DFT results

At the r2SCAN+rVV10 level, AcTcGe [P4/nmm] shows a mass per unit volume of 9.25 g/cc, an E_hull (compound itself excluded from the hull) of 155 meV per atom, a cohesive energy (E_coh) of 5.30 eV atom⁻¹ and a DOS at EF of 0.60 per eV per atom.

Experimentally, Cs2S (Pnma) has a volume of 39.93 Å³/atom (diffraction). According to r2SCAN+rVV10, Cs2S [P-3m1] has a volume of 44.0 Å^3/atom.

According to r2SCAN+rVV10, the (001) surface of TlAg2AuTe2 [C2/m] has an E_surf of 0.33 J/m^2.

At the r2SCAN+rVV10 level, UMoO6 [P21/m] shows a calculated band-gap energy of 1.29 eV.

According to r2SCAN+rVV10, ZnInIO6 [P312] has a net spin moment of 0.00 Bohr magnetons per atom.

According to r²SCAN, Zr2Ir9Pt4Al5 [P4/mmm] has a mass per unit volume of 16.03 g/cc, an E_hull (compound itself excluded from the hull) of 86 meV per atom, a cohesive energy (E_coh) of 6.65 eV atom⁻¹ and a DOS at EF of 0.50 per eV per atom.

At the r²SCAN level, Pd2Pt2In [C2/m] shows a ΔEf of -0.37 eV atom⁻¹.

At the r2SCAN+rVV10 level, PbZrSi2O8 [P2/c] shows a volume of 12.8 Å^3/atom.